Simulation summary

revTPSS gives tetragonal LaFe2AlO6 in P4/mmm a total magnetic moment per atom of 0.57 μB per atom.
r2SCAN predicts that monoclinic In5P2Bi2Sb in C2 has a crystal density of 6.078 g cm⁻³, an average nearest-neighbor distance of 2.667 Å, an a-axis lattice constant of 14.16 Å, a b-axis lattice constant of 6.373 Å, a c lattice constant of 10.02 Å and an angle between the a and c axes of the conventional cell of 134.7 degrees.
PBEsol predicts that Pu2Rh2In in P4/mbm (+1.5% shear strain between [110] and [001]) has an average nearest-neighbor distance of 2.774 Å, a shortest Pu–neighbor distance in the first coordination shell of 2.742 Å and a largest Pu–ligand distance in the first coordination shell of 2.933 Å.
MACE-MPA-0 (machine-learned potential) predicts that TaRuAgO6 in P312 has a polycrystalline shear modulus in the Voigt-Reuss-Hill approximation of 21.97 GPa, an aggregate Young's modulus Y (VRH) of 59.51 GPa, an elastic stiffness constant C11 of 169.0 GPa, an elastic stiffness constant C12 of 85.30 GPa, an elastic stiffness constant C13 of 32.48 GPa and an elastic stiffness constant C33 of 66.73 GPa.
rev-vdW-DF2 predicts that orthorhombic ordered W3Te0.5S1.5 in Amm2 (remark: doubtful: it includes the strain energy of another functional's geometry) has a formation enthalpy of 0.00 eV/atom.
r2SCAN predicts that tetragonal TiRuNi2Ge2 in P4mm has a K_0 of 189 GPa.
HSE06 gives orthorhombic B2Al3As4Sb in Imm2 a computed band gap of 0.88 eV.
HSE06 gives trigonal InAl3SbAs3 in P3m1 (remark: doubtful: it includes the strain energy of another functional's geometry) a formation enthalpy of -0.45 eV/atom.
r2SCAN gives CrB-type YSi in Cmcm a D(E) averaged from about 0.2 eV below to about 0.2 eV above E_F of 0.480 states/eV per atom and a mean carrier speed at the Fermi energy of 4.734 10⁵ m/s.
PBEsol predicts that monoclinic Ba2CaTaSe6 in C2/m has an average volume per atom of 28.0 Å3/atom.
PBEsol predicts that orthorhombic Ni3Pd3AgBi in Amm2 (ferromagnetic (001) sheets with alternating magnetization) has a total magnetic moment per atom of 0.10 μB per atom.
HSE06 predicts that orthorhombic HfNi3 in Pmmn has a formation enthalpy of -0.42 eV/atom. Measurements on HfNi3 (P63/mmc) find a formation enthalpy of -200 kJ/mol.